First-principles data

DFT-HSE06 predicts that the (11-20) surface of MnCdTe2 [P3m1] (9.0 Å thick layer) (remark: not the ground state) has a calculated band gap of 2.14 eV. In experiments on bulk MnCdTe2 (alloy, F-43m), the band gap is 2.2 eV (293 K, optical absorption edge). DFT-PBEsol predicts that the (010) surface of C54 TiSi2 [Fddd] (8.2 Å film) has a calculated band gap of 0.00 eV. Experimentally, bulk TiSi2 (face-centred orthorhombic, Fddd) has a band gap of 0 eV (a metal, no gap). DFT-PBEsol predicts that a (100)-oriented slab of ordered W0.5Mo0.5 (thickness t ≈ 8 Å) has a calculated band gap of 0.00 eV. DFT-HSE06 predicts that ordered BiSbSe0.5Te2.5 [Pm] has a calculated band gap of 0.29 eV.